Simulation summary

| compound | symmetry | case | method | remark | result | expt. |
|---|---|---|---|---|---|---|
| Pd₇Cd | Fm3̄m | under uniaxial strain of +1.2% in the [110] direction | r²SCAN | - | lowest optical phonon at the zone centre (negative if imaginary) 86.74 cm⁻¹ | - |
| ZrGa₂ | P6/mmm | applied [0001]–[112̄0] shear of +4.5% | r²SCAN | - | lowest optical phonon at the zone centre (negative if imaginary) 20.89 cm⁻¹ | - |
| RaAuSeF | P4/nmm | under biaxial strain of -1.5% in the (110) plane | AM05+SOC | doubtful: the gap is so narrow that the bands may be crossed or inverted | calculated smallest direct gap 0.134 eV | - |
| B-Ta₂O₅ | C2/c | under biaxial strain of -1.5% in the (001) plane | r²SCAN | - | lowest optical phonon at the zone centre (negative if imaginary) 83.60 cm⁻¹; mean electronic relative permittivity 5.121; long-wavelength refractive index (mean over directions) 2.263 | unstrained Ta2O5 (phase not stated): electronic permittivity = 4.84 (refractive index squared), refractive index = 2.28 (at 400 nm) |
| NbPd₃Zn₂ | P4/mmm | - | optB86b-vdW | - | density of states within about 0.2 eV of the Fermi level 0.399 states/eV per atom | - |
| GaAsSSe₃ | P1 | - | PBE0 | without LO-TO splitting | highest zone-center phonon 399 cm⁻¹ | - |
| VPt₂Al | Fm3̄m | fixed VNi₂Al cell | r²SCAN | - | density of states within about 0.2 eV of the Fermi level 0.692 states/eV per atom; mean Fermi velocity 3.906 10⁵ m/s; spin polarisation near the Fermi level 32.24 % | - |
| HfZrTi₄ | Immm | - | SevenNet-l3i5 (machine-learned potential) | - | volume 19.3 Å³ per atom | - |
| SrNbO₃ | P4/mbm | - | HISS | doubtful: it includes the strain energy of another functional's geometry | energy relative to the I4/mcm structure -5.03 meV/atom | - |
| La₆As₃PSe₂ | C2 | - | optB88-vdW | doubtful: it includes the strain energy of another functional's geometry | energy of mixing from La3As2Se and La3P2Se in the Immm structure 1.236 meV/atom | - |
| In₅GaAs₃P₃ | P3m1 | - | GGA-PBEsol | - | formation energy -0.21 eV per atom | - |
| HfAg2Zn | Fm-3m | - | rVV10 | - | density of states within about 0.2 eV of the Fermi level 0.395 states/eV per atom; mean Fermi velocity 6.007 10⁵ m/s; shear modulus (Hill average) 20.13 GPa; Young's modulus (Hill average) 56.96 GPa; elastic constant C11 115.4 GPa; elastic constant C12 109.7 GPa | - |
| W₃Mo | Cmmm | - | r²SCAN | - | electron-phonon coupling constant λ 0.294; electrons' mean free path at 300 K 15.89 nm | - |
| Sr₂Mg₂PdPtSi₄ | C222 | - | LDA | - | volume 18.8 Å³ per atom | - |
| Sr₂IrPtGe₆ | Amm2 | - | optB88-vdW | - | formation energy -0.55 eV per atom | - |
| Lu₂AuCuGe₂ | P3m1 | fixed Y₂AuCuGe₂ cell | HSE | - | calculated band gap 0.00 eV | - |
| SrTa₂O₆ | P4/mmm | - | GGA-PBEsol | doubtful: two programs disagree under PBEsol | lattice thermal conductivity along the c axis at 300 K 5.026 W/(m K) | - |
| Sc₆CoO₁₂ | R3̄ | - | GGA-PBEsol | - | magnetic moment 0.16 μB per atom | - |
| MnCuAl2 | P4/mmm | - | HISS | - | density of states within about 0.2 eV of the Fermi level 0.246 states/eV per atom; spin polarisation near the Fermi level -22.39 %; largest spin moment on one atom 4.015 μB | - |
| Sc₃CoAl₃Ga₂ | P6̄2m | - | GAM | - | density of states within about 0.2 eV of the Fermi level 0.452 states/eV per atom | - |
| LaTiSi₃ | P6₃/mmc | - | GGA-PBEsol | without LO-TO splitting | highest zone-center phonon 438 cm⁻¹ | - |
| WPt₅ | P6̄2m | - | GGA-PBEsol | without LO-TO splitting | highest zone-center phonon 189 cm⁻¹ | - |
| Mg₂La₃In | P4/mmm | - | LDA | doubtful: the average over energy may be far from the value at the Fermi level itself, and can even change the other way | density of states within about 0.2 eV of the Fermi level 1.253 states/eV per atom | - |
| LuAu₄Sn | P6/mmm | - | r²SCAN | - | volume 20.2 Å³ per atom | - |
| Zr₂N₂O | I4/mmm | - | r²SCAN | - | volume 17.8 Å³ per atom | - |
| Zr₃O | P6₃22 | - | r²SCAN | - | density 6.694 g/cm³; mean distance to the nearest neighbour 2.273 Å; lattice constant a 5.652 Å; lattice constant c 5.195 Å; mean distance from the Zr site to its 2 nearest neighbours 2.273 Å | Zr3O (P6322): a = 5.617, c = 5.185 Å (powder, doped, neutron diffraction) |
| Na₂ThBr₃Cl₃ | P31m | - | r2SCAN+D3(BJ)-ATM | - | static dielectric constant 5.0 | - |
| Mg₄CuTl | I422 | - | GGA-PBEsol | without LO-TO splitting | highest zone-center phonon 249 cm⁻¹ | - |
| TaNb₂Co₆Ga₃ | Immm | - | HSE | - | calculated band gap 0.00 eV | - |
| SnPb₂Si₅ | Cm | - | HSE | - | volume 26.1 Å³ per atom | - |
| RbLiO | F4̄3m | - | MVS | doubtful | hole mass (harmonic mean over directions) 3.051 m_e | - |
| Ag₂HgGeS₃Se | Cm | - | PET-OMat-S+D3(BJ) (machine-learned potential) | without LO-TO splitting | highest zone-center phonon 362 cm⁻¹ | - |